Computed values

We ran WC on Cs2PbCl3I (I4mm, tetragonal) and found that its calculated smallest direct gap is 2.468 eV.
When Na2InGaH4 (sodium indium gallium hydride) (Amm2, orthorhombic) is calculated with PET-OMAD-S+D3(BJ) (machine-learned potential) (remark: without LO-TO splitting), the highest optical phonon frequency at Γ is 1649 cm^-1.
We ran PBEsol on ZrVSi (zirconium vanadium silicide) (P4/nmm, tetragonal) and found that its atomic volume is 16 A^3/atom. As measured, ZrVSi (P4/nmm) has a volume of 16.41 Å³/atom (diffraction).
We ran BLYP on Na2LiTaO4 (sodium lithium tantalum oxide) (Cm, monoclinic) (remark: doubtful: the cell and its end members may not have kept one structure) and found that its formation energy referenced to the C2/m phases of Li3TaO4 and Na3TaO4 is 17.46 meV atom⁻¹.
We ran PET-MAD-S 1.6+D3(BJ) (machine-learned potential) on Mg2Cd4ZnS7 (magnesium cadmium zinc sulfide) (R3m, rhombohedral) and found that its wavenumber of the lowest-lying optical phonon at the Brillouin zone centre (negative if imaginary) is 24.28 cm^-1, its average lattice thermal conductivity at 300 K is 7.449 W m-1 K-1, its κ_L (⊥ c, 300 K) is 8.411 W m-1 K-1, its c-axis lattice thermal conductivity at 300 K is 5.524 W m-1 K-1 and its κ_l,avg (300 K, no isotope scattering) is 7.707 W m-1 K-1.
When In2Ga3P2As3 (Imm2) (-1% biaxial strain in the (001) plane) is calculated with optB88-vdW, the calculated band gap is 0.0 eV.
We ran PBEsol on LuScSe2 (lutetium scandium selenide) (R-3m, rhombohedral) and found that its atomic volume is 21 A^3/atom.
We ran PET-MAD-S 1.6 (machine-learned potential) on V3C2Si (P6_3/mmc, hexagonal) and found that its bulk modulus B is 213 GPa.
We ran PBEsol on LaZnPO (R-3m, rhombohedral) (-3% strain applied along the [11-20] axis) and found that its wavenumber of the lowest-lying optical phonon at the Brillouin zone centre (negative if imaginary) is 70.61 cm^-1.
When Zn2Cd4SeTe5 (P3m1, trigonal) (biaxially strained by +3% in the (0001) plane) is calculated with GLLB-SC, the calculated band gap is 1.1 eV.
When In4NP2Bi (P3m1, trigonal) is calculated with PET-MAD-S 1.6 (machine-learned potential), the bulk modulus B is 61 GPa.
We ran optB88-vdW on CaRhSi3 (calcium rhodium silicide) (I4mm, tetragonal) and found that its DOS within ~0.2 eV of E_F is 0.381 states/eV per atom.
When BaNiZnF6 (barium nickel zinc fluoride) (P312, trigonal) is calculated with r2SCAN, the largest single-site spin moment (m_max) is 1.757 Bohr magnetons.
We ran r2SCAN on Ga2Al3PSb4 (R3m, rhombohedral) (applied [0001]–[11-20] shear of +3%) and found that its calculated band gap is 0.4 eV.
We ran rMS-RPBEl on Cs4Au2PBi (Amm2, orthorhombic) and found that its electron effective mass m* is 0.30 mₑ.
We ran PBEsol on Hf3Ge (Pm-3m) and found that its electron-phonon interaction constant lambda is 0.689 and its mean free path l_e of conduction electrons at 300 K is 3.551 nm.
We ran PBEsol on Y2Sc2SeS3 (Pm, monoclinic) and found that its bulk modulus B is 98 GPa.
When Cd3PbTe4 (cadmium lead telluride) (Pmm2, orthorhombic) is calculated with PBEsol, the wavenumber of the lowest-lying optical phonon at the Brillouin zone centre (negative if imaginary) is 14.01 cm^-1, the average electronic part of the relative permittivity is 8.920 and the direction-averaged n(0) is 2.987.
When Cd2In2O5 (cadmium indium oxide) (R3m, rhombohedral) is calculated with SCAN+rVV10, the hole effective mass m_h* harmonically averaged over directions is 1.923 mₑ.
When spinel magnesium indate is calculated with r2SCAN+rVV10, the atomic volume is 13 A^3/atom.
When Zr3ScCd4 (I4mm) (on the lattice of Zr3ScAu4) is calculated with MACE-MPA-0 (machine-learned potential) (remark: without LO-TO splitting), the highest optical phonon frequency at Γ is 217 cm^-1.
When germanium disulphide (Pa-3, cubic) is calculated with LDA (remark: doubtful: it includes the strain energy of another functional's geometry), the relative energy E_rel (reference: I-42d structure) is 201.6 meV atom⁻¹.
We ran r2SCAN on the Sc-Cu-In compound ScCuIn (P6_3/mmc, hexagonal) and found that its atomic volume is 19 A^3/atom.
We ran r2SCAN on Ga3Al3P4As2 (P3m1) and found that its ΔE_f is -0.6 eV/atom.